Calculated properties

We ran PET-OMat-S (machine-learned potential) on paraelectric LiNbO₃ (+1.5% biaxial strain in the (0001) plane) and found that its volume is 11.3 Å³ per atom. When unstrained LiNbO3 (R-3c) is measured, the volume is 10.29 Å³/atom (diffraction).

When Nb₂Cu (P4/mmm) is calculated with SevenNet-l3i5 (machine-learned potential) (remark: doubtful: it relaxed to a cell whose proportions differ from the given one's by over 8%), the volume is 18.4 Å³ per atom.

When Li2VTe2 (P-4m2) is calculated with PBE, the volume is 26.7 Å³ per atom.

When InS (I4/mcm) is calculated with r2SCAN, the volume is 25.6 Å³ per atom. In the lab, InS (Pnnm) shows a volume of 23.29 Å³/atom (diffraction).

When InAlGa₂As₂Sb₂ (Pm) is calculated with MACE-MPA-0 (machine-learned potential), the volume is 28.2 Å³ per atom.

We ran EAM (force field) on NiAl (P6̄m2) (remark: doubtful: it relaxed to a cell whose proportions differ from the given one's by over 8%) and found that its volume is 13.7 Å³ per atom. As measured, NiAl (Pm-3m) has a volume of 11.96 Å³/atom (diffraction).

We ran r2SCAN+D3(BJ) on AlBNP (P6̄m2) and found that its volume is 15.6 Å³ per atom.

When Hf₂Ti₂AlN₃ (P3̄m1) is calculated with PET-MAD-S 1.6 (machine-learned potential), the volume is 12.5 Å³ per atom.